ordered SnSe$_{1.5}$S$_{0.5}$, sheet
functional: PW91
remark: doubtful: it includes the strain energy of another functional's geometry
formation energy: -0.34 eV per atom

coloradoite (HgTe)
functional: PET-MAD-S 1.6 (machine-learned potential)
remark: without LO-TO splitting
highest zone-center phonon: 97 cm⁻¹
experiment: HgTe (zinc blende, F-43m): highest zone-centre phonon = 116 cm⁻¹ (film, 1.5 K, resonant Raman scattering)